| Crystal | Symmetry | Case | experiment | Theory | Remark | Result |
|---|---|---|---|---|---|---|
| hexagonal TaB2(10-11) | - | thickness t = 4.1 Å | TaB2 (P6/mmm): work function = 4.09 eV (298 K) | PBEsol | - | work function φ 4.78 eV |
| Ru3Co(10-10) | P63/mmc, no. 194 | thickness t = 9.1 Å | - | r²SCAN | doubtful: it includes the strain energy of another functional's geometry | surface energy γ 2.74 J/m² |
| fluorite-type NiSi2 | - | magnesium dopant on a silicon site, on 1 of 32 sublattice sites | - | r²SCAN | doubtful | mean density of states in a window of roughly ±0.4 eV centred on E_F 0.265 states/eV per atom |
| YSi2 | - | (110) slab, ~8 Å thick | - | PBEsol | - | mean density of states in a window of roughly ±0.2 eV centred on E_F 0.442 states/eV per atom |
| BaScAuS3 | Cmcm | (110) surface, 11.3 Å film | - | PBEsol | - | average nearest-neighbor distance 2.527 Å; slab thickness between the outermost nuclei 11.11 Å; minimum distance between any two atoms 2.309 Å |
| Cs2MoOCl5 | I4mm | - | - | r²SCAN | - | m_e* 2.22 m0 |
| CoFePtNi | P2/m, no. 10 | - | CoFePtNi (alloy, Fm-3m): saturation moment per atom = 1.452 μB (50 K, isothermal magnetization) | PBEsol | - | total magnetic moment per atom 1.38 μB/atom |
| Cs2PdCl4 | P4/mmm, no. 123 | rubidium dopant on a cesium site, 8.33% Rb doping | - | HSE06 | - | lattice parameter along the a axis 7.585 Å; lattice parameter c 4.671 Å; average of the 8 shortest interatomic distances from the doping site 3.488 Å; relative change in volume per atom -1.015 % |